Ag<sub>2</sub>CdZrS<sub>4</sub> (No. 121) | r2SCAN | lowest zone-center optical phonon frequency (negative if imaginary): 36.86 cm⁻¹
ScNi<sub>4</sub>Ga (No. 216) | PBEsol+DMFT | maximum dynamically screened moment of a d shell in the paramagnetic state: 0.079 Bohr magnetons | maximum equal-time d-shell moment: 1.014 Bohr magnetons | quasiparticle mass enhancement factor m*/m<sub>b</sub>: 1.424
MgZnHgO<sub>3</sub> (No. 10) | GAM | calculated bandgap: 0.86 eV
Hf<sub>3</sub>GeSn<sub>2</sub> (No. 156), fixed Pb<sub>3</sub>GeSn<sub>2</sub> cell | MVS | calculated bandgap: 0.00 eV
Ca<sub>3</sub>LaFe<sub>4</sub>C<sub>4</sub> (No. 107), biaxial ε<sub>∥</sub> = -0.5%, (100) plane | optB88-vdW | density of states within about 0.4 eV of the Fermi energy: 0.774 states/eV per atom
cubic antiperovskite Sr<sub>3</sub>PbO, biaxial ε<sub>∥</sub> = +1%, (110) plane | HSE06 | calculated lowest direct bandgap: 0.193 eV | elastic strain energy: 1.863 meV per atom | avg. in-plane stress (+ = tension): 1.064 GPa
CdYZn<sub>4</sub> (No. 191) | HSE06 | lowest zone-center optical phonon frequency (negative if imaginary): 79.98 cm⁻¹
ZnSe (No. 156), biaxial ε<sub>∥</sub> = +3%, (0001) plane | r2SCAN | calculated bandgap: 1.60 eV; vs expt.: ZnSe (F-43m): band gap 2.7 eV (p-type)
LaTiBiO6 (P312) | HSE06 | calculated bandgap: 3.44 eV
Co<sub>3</sub>NiSi<sub>4</sub> (No. 146) | LDA | density of states within about 0.2 eV of the Fermi energy: 0.383 states/eV per atom
WPd<sub>2</sub>Ag (No. 123), biaxial ε<sub>∥</sub> = +0.75%, (001) plane | r2SCAN | (001) out-of-plane strain: -0.788 %
Ba3P2O8 (R-3m) | r2SCAN | static dielectric constant κ: 13.7
CaRh3GaGe (P-6m2) | PBEsol | ρ<sub>0λ</sub> along c: 5.122 10⁻¹⁶ Ω m² | ν<sub>VRH</sub>: 0.281 | longitudinal acoustic velocity (polycrystalline average): 5.558 km s⁻¹ | S-wave velocity of the polycrystalline material: 3.070 km s⁻¹ | θ<sub>D</sub> from the mean sound velocity: 397.4 K
ordered Ga<sub>0.25</sub>Al<sub>0.75</sub>N (No. 215), biaxial ε<sub>∥</sub> = +0.75%, (001) plane | r2SCAN | calculated lowest direct bandgap: 3.907 eV; vs expt.: Ga0.25Al0.75N (alloy, wurtzite, P63mc): band gap 5.25 eV (film, 300 K, deep-UV photoluminescence)
Sc<sub>2</sub>HfRh<sub>2</sub> (No. 164) | r2SCAN | E<sub>form</sub>: -0.79 eV atom⁻¹
GeSb2Te4 (R3m), +3% uniaxial strain along [11-20] | rVV10 (remark: without LO-TO splitting) | ω<sub>max</sub>(Γ): 167 cm⁻¹; vs expt.: GeSb2Te4 (alloy, R-3m): highest zone-centre phonon 172.5 cm⁻¹ (film, Raman scattering at 633 nm)